First-principles data

| formula | symmetry | case | lab value | theory | remark | result |
|---|---|---|---|---|---|---|
| (001) C54 RuAl<sub>2</sub> surface | - | t<sub>film</sub> = 4.4 Å | bulk RuAl2 (Fddd): band gap = 0.3 eV (polycrystal, 95% dense, Arrhenius fit of resistivity above 500 K) | TASK | - | computed bandgap energy 0.00 eV |
| SrTaNO<sub>2</sub> | No. 46 | - | - | HSE06 | - | V/N 13.0 Å³/atom |
| Ce<sub>2</sub>Pd<sub>2</sub>Cd | - | film with its surfaces parallel to the (100) planes, film thickness ~12 Å | - | GGA-PBEsol | - | vacuum work function 2.89 eV |
| gamma-Ag<sub>9</sub>In<sub>4</sub> | - | neutral V<sub>Ag</sub> defect (site 5 of 6), 52-atom simulation cell, Ag-rich chemical potentials | - | HSE06 | doubtful: it includes the strain energy of another functional's geometry | formation energy E<sub>f</sub> 0.55 eV |
| (110) AgCu<sub>6</sub> surface | No. 71 | t<sub>film</sub> = 4.2 Å | - | HSE06 | doubtful: it includes the strain energy of another functional's geometry | surface formation energy 1.15 J m-2 |
| ordered PbS<sub>0.8</sub>Te<sub>0.2</sub> | No. 71 | - | - | r²SCAN | - | direction-averaged hole mass m<sub>h</sub> (harmonic mean) 0.128 mₑ |
| (0001) Pt<sub>2</sub>Ag surface | No. 164 | t<sub>film</sub> = 14.0 Å | - | r²SCAN | - | ⟨d<sub>NN</sub>⟩ 2.769 angstrom; film thickness measured between the outermost atomic centers 11.88 angstrom; min. internuclear distance 2.769 angstrom |
| Y<sub>4</sub>AuAl<sub>3</sub> | No. 123 | - | - | GGA-PBEsol | - | E<sub>form</sub> -0.53 eV/atom |
| In<sub>6</sub>AlAs<sub>6</sub>Sb | No. 160 | neutral H<sub>i</sub> defect, 42-atom supercell, elemental reference states | - | r²SCAN | - | formation energy E<sub>f</sub> 1.01 eV |
| (010) Sb<sub>2</sub>Se<sub>3</sub> surface | No. 11 | t<sub>film</sub> = 8.0 Å | Sb2Se3 (Pnma): electron affinity = 4.15 eV | GGA-PBEsol | - | EA 4.03 eV |
| MgZn2NiO4 | Cmmm | - | - | OFR2 | - | largest atomic spin magnetic moment 1.594 μ_B; mixing energy relative to Mg<sub>3</sub>NiO<sub>4</sub> and Zn<sub>3</sub>NiO<sub>4</sub> in the Cmmm structure 4.070 meV atom⁻¹ |
| Hf<sub>6</sub>C<sub>5</sub> | No. 166 | neutral V<sub>Hf</sub> defect (site 2 of 3), 33-atom simulation cell, C-rich chemical potentials | - | HSE06 | doubtful: it includes the strain energy of another functional's geometry | formation energy E<sub>f</sub> 1.97 eV |